DFT results

crystal; space group; functional; result; measured
Pd2TiIn; Fm-3m, cubic; vdW-DF3-opt2; unit-cell parameter a 6.400 Å; a = 6.365 Å
hcp Tl; -; BLYP; "unit-cell parameter a 3.812 Å; lattice parameter c 5.667 Å"; a = 3.46, c = 5.52 Å (hcp, 298 K)
Mg2Cu; Fddd, orthorhombic; BLYP; "unit-cell parameter a 5.315 Å; lattice constant b 9.182 Å; lattice parameter c 18.381 Å"; a = 5.284, b = 9.07, c = 18.25 Å (diffraction, on the paper's own axes)
rock-salt AgF; Fm-3m, cubic; vdW-DF2; unit-cell parameter a 5.119 Å; a = 4.93 Å (NaCl type)
Na2O2; P-62m, hexagonal; vdW-DF-cx; "unit-cell parameter a 6.245 Å; lattice parameter c 4.490 Å"; a = 6.22, c = 4.47 Å (hexagonal)
rock-salt ZrC; Fm-3m, cubic; vdW-DF2; unit-cell parameter a 4.792 Å; a = 4.693 Å (fcc)
Ba5Nb4O15; P-3m1, trigonal; revPBE; "unit-cell parameter a 5.888 Å; lattice parameter c 12.033 Å"; a = 5.788, c = 11.778 Å (5H)
D024 HfPd3; P63/mmc; r²SCAN+rVV10; "unit-cell parameter a 5.598 Å; lattice parameter c 9.190 Å"; a = 5.595, c = 9.192 Å (DO24)
bismuthinite (Bi2S3); -; optB88-vdW; "unit-cell parameter a 11.406 Å; lattice constant b 4.026 Å; lattice parameter c 11.153 Å"; a = 11.316, b = 3.971, c = 11.178 Å (diffraction, on the paper's own axes)
W5B21; P63/m, hexagonal; vdW-DF3-opt2; "unit-cell parameter a 8.973 Å; lattice parameter c 6.353 Å"; -
B2 PdAl; Pm-3m, cubic; B3LYP; unit-cell parameter a 3.089 Å; a = 3.043 Å (CsCl type, high-temperature modification, X-ray diffraction)
WCl4; C2/m, monoclinic; vdW-DF-cx; "unit-cell parameter a 11.825 Å; lattice constant b 6.421 Å; lattice parameter c 8.248 Å; beta 131.57 deg"; a = 11.782, b = 6.475, c = 8.062 Å (single crystal, single-crystal X-ray diffraction, on the paper's own axes)
half-Heusler HfPdSn; -; hybrid DFT (HSE06); unit-cell parameter a 6.305 Å; a = 6.299 Å (diffraction)
Cd4As2I3; Pa-3, cubic; AM05; unit-cell parameter a 13.062 Å; a = 12.993 Å (diffraction)
tetragonal LaC2; I4/mmm, tetragonal; r²SCANh; "unit-cell parameter a 3.953 Å; lattice parameter c 6.563 Å"; a = 3.94, c = 6.572 Å (body-centred tetragonal)
KTaO3; Pm-3m, cubic; LAK; unit-cell parameter a 4.006 Å; a = 3.989 Å (single crystal)